Calculated properties

* calcium rhodium silicide Ca3Rh2Si2 (space group #57): DFT-r2SCAN mean atomic volume 20.9 Å³/atom
* CsZrPS5 (space group #2): r2SCAN+rVV10 mean atomic volume 27.6 Å³/atom
* YSc2RhGa3Ge2 (space group #38): DFT-r2SCAN mean atomic volume 18.0 Å³/atom
* nickel platinum phosphide Ni2PtP (space group #63): DFT-r2SCAN mean atomic volume 11.9 Å³/atom
* Sb3O4F (space group #9): DFT-r2SCAN mean atomic volume 17.8 Å³/atom
* PdSe2 (space group Pbcn): DFT-r2SCAN mean atomic volume 20.8 Å³/atom [observed: PdSe2 (Pbca): volume 21.20 Å³/atom (diffraction)]
* SrYCuSeS2 (space group Cmcm): DFT-r2SCAN mean atomic volume 23.1 Å³/atom
* Co-Rh-Ir compound CoRhIr (space group #44): DFT-r2SCAN mean atomic volume 13.1 Å³/atom
* Cu-Ti-Ga compound Cu2TiGa (space group #216): DFT-r2SCAN mean atomic volume 13.4 Å³/atom
* potassium scandium sulfide K3ScS3 (space group #12): r2SCAN+rVV10 mean atomic volume 30.3 Å³/atom
* Pd-Bi compound Pd2Bi (space group #36): DFT-r2SCAN mean atomic volume 19.0 Å³/atom
* CsGeClF2 (space group #11): r2SCAN+rVV10 mean atomic volume 25.0 Å³/atom